Simulation summary

Within r2SCAN+rVV10, the (111) cubic potassium cesium antimonide surface is found to have a surface energy of 0.30 J/m². Ta$_{2}$N (tantalum heminitride) (space group No. 162) was studied in Eliashberg theory (on r2SCAN's linear response, with PBEsol's spin-orbit correction), where its product of λ and the phonons' mean square energy equals 273 meV² and its logarithmic mean energy of the phonons that couple in r2SCAN, with any correction for spin-orbit coupling equals 16.6 meV. Within HSE06, LaAlF$_{6}$ (space group No. 166) is found to have a computed least direct gap of 8.75 eV. Nd$_{2}$Hf$_{2}$O$_{7}$ (neodymium hafnium oxide) (space group No. 227) was studied in HSE06 (remark: 4f levels left out), where its computed least direct gap equals 5.52 eV. When it is measured, the band gap is 5.0 eV (single crystal, ultraviolet absorption). Within r2SCAN+rVV10, CuAl2 (space group P4/mmm) is found to have a volume of 15.2 Å³ per atom. In experiments on CuAl2 (I4/mcm), the volume is 14.96 Å³/atom (diffraction). Within r²SCAN, Sr$_{3}$Mg$_{4}$Zn$_{2}$N$_{6}$ (space group No. 12) is found to have a net moment of 0.00 μB per atom. PbBi$_{2}$S$_{4}$ (space group No. 62) was studied in HSE06, where its computed least direct gap equals 1.76 eV, its density equals 6.82 g/cm³ and its energy above competing phases equals 4 meV/atom. When it is measured, the density is 7.04 g/cm³ (galenobismutite). Within r²SCAN, HgGeF$_{6}$ (space group No. 84) is found to have a net moment of 0.00 μB per atom. Li$_{2}$MgSe$_{2}$ (space group No. 164) was studied in DD-RSH-CAM with spin-orbit coupling, where its computed excess of the least direct gap over the band gap by DD-RSH-CAM equals 0.05 eV. ZrTeSe$_{2}$ (space group No. 6) was studied in r2SCAN+rVV10, where its bulk modulus equals 37 GPa. Within r²SCAN, CaBiF$_{6}$ (space group No. 148) is found to have a density of 4.26 g/cm³, an energy above competing phases of 91 meV/atom and a cohesive energy of 4.12 eV/atom. Within Eliashberg theory (on r2SCAN's linear response, with PBEsol's spin-orbit correction), Ca$_{2}$YTe$_{3}$ (space group No. 129) (spin-orbit: if heavy) is found to have a coherence length without defects in r2SCAN, with any correction for spin-orbit coupling of 175 nm, a spread of the superconducting gap over the Fermi surface in r2SCAN, with any correction for spin-orbit coupling of 158 % and a product of λ and the phonons' mean square energy in r2SCAN, with any correction for spin-orbit coupling of 58 meV². Within r²SCAN, CdGa$_{2}$GeAs$_{4}$ (space group No. 121) is found to have a density of 5.41 g/cm³, an energy above competing phases of 12 meV/atom and a cohesive energy of 3.05 eV/atom. Within r²SCAN, Tm$_{7}$S$_{9}$ (space group No. 148) is found to have an energy of formation of -2.34 eV per atom. Within r²SCAN, Ca$_{3}$P$_{2}$F$_{4}$ (space group No. 25) is found to have a volume of 16.4 Å³ per atom. ZnGaAlGeN$_{4}$ (space group No. 82) was studied in HSE06, where its net moment equals 0.00 μB per atom.